sillimanite (Al2SiO5), point defect He_i⁰, supercell size: 32 atoms by HSE06+D3(BJ) -> calculated widest gap near the Fermi level 7.229 eV, calculated gap between filled and empty levels 7.229 eV; vs experiment: undoped Al2SiO5 (Pnma): band gap = 9.1 eV (single crystal, XPS valence edge plus core-level electron energy loss onset)
SrCdPI in Pmm2, point defect In_Cd, 1 in every 8 substituted by GGA-PBEsol -> calculated widest gap near the Fermi level 0.771 eV, calculated gap between filled and empty levels 0.000 eV
wurtzite AgBr in P63mc, point defect Te_Br, 1 in every 24 substituted by r²SCANh -> calculated widest gap near the Fermi level 1.357 eV, calculated gap between filled and empty levels 0.536 eV, net spin moment of the cell 1 μB, largest spin moment on one atom 0.275 μB; vs experiment: undoped AgBr (phase not stated): band gap = 2.71 eV (1.8 K, indirect, approximate, absorption edge fit)
ordered Mg0.6Zn0.4O in R-3m, point defect In_Mg (site 2 of 2), 1 in every 12 substituted by GGA-PBE -> calculated widest gap near the Fermi level 1.803 eV, calculated gap between filled and empty levels 0.000 eV
scheelite-type HfGeO4 by HSE -> calculated widest gap near the Fermi level 5.939 eV, calculated gap between filled and empty levels 5.939 eV
ordered In1.5Ga0.5O3 in R3, point defect Sn_In (site 3 of 3), 1 in every 12 substituted by GGA-PBE -> calculated widest gap near the Fermi level 0.955 eV, calculated gap between filled and empty levels 0.000 eV
lithium silver oxide LiAgO in P-42m, point defect Pd_Li, 1 in every 8 substituted by HSE -> calculated widest gap near the Fermi level 1.007 eV, calculated gap between filled and empty levels 0.000 eV
monoclinic GaAlO3 in C2/m by vdW-DF-C09 -> calculated widest gap near the Fermi level 3.132 eV, calculated gap between filled and empty levels 3.132 eV; vs experiment: GaAlO3 (alloy, R-3c): band gap = 6.45 eV (film, XPS energy-loss onset)
indium phosphide InP, point defect v_P⁰, supercell size: 32 atoms by rVV10 -> calculated widest gap near the Fermi level 0.729 eV, calculated gap between filled and empty levels 0.000 eV; vs experiment: undoped InP (cubic (-43m), F-43m): band gap = 1.35 eV
Y2TaNbO8 in C2 by GGA-PBEsol -> calculated widest gap near the Fermi level 3.642 eV, calculated gap between filled and empty levels 3.642 eV
ordered Sc0.6In0.2Al0.2N in Cm, point defect Ga_Sc (site 1 of 3), 1 in every 9 substituted by GGA-PBEsol -> calculated widest gap near the Fermi level 1.417 eV, calculated gap between filled and empty levels 1.417 eV
InGaP2 in P3m1 by revPBE -> calculated widest gap near the Fermi level 0.793 eV, calculated gap between filled and empty levels 0.793 eV; vs experiment: InGaP2 (phase not stated): band gap = 1.83 eV (p-type layer in tandem cell)
GeSiN2O in Cm by HSE -> calculated widest gap near the Fermi level 5.211 eV, calculated gap between filled and empty levels 5.211 eV
TiSi4C5 in R3m by mBJ -> calculated widest gap near the Fermi level 1.483 eV, calculated gap between filled and empty levels 1.483 eV
ordered Sb2Se0.5Te2.5 in P-1, point defect Ge_Sb (next to 2 Se and 4 Te), 1 in every 12 substituted by LAK -> calculated widest gap near the Fermi level 0.428 eV, calculated gap between filled and empty levels 0.000 eV
cadmium zinc selenide CdZn2Se3 in P3m1, point defect Cl_Se (next to 4 Zn), 1 in every 12 substituted by GGA-PBE -> calculated widest gap near the Fermi level 0.591 eV, calculated gap between filled and empty levels 0.000 eV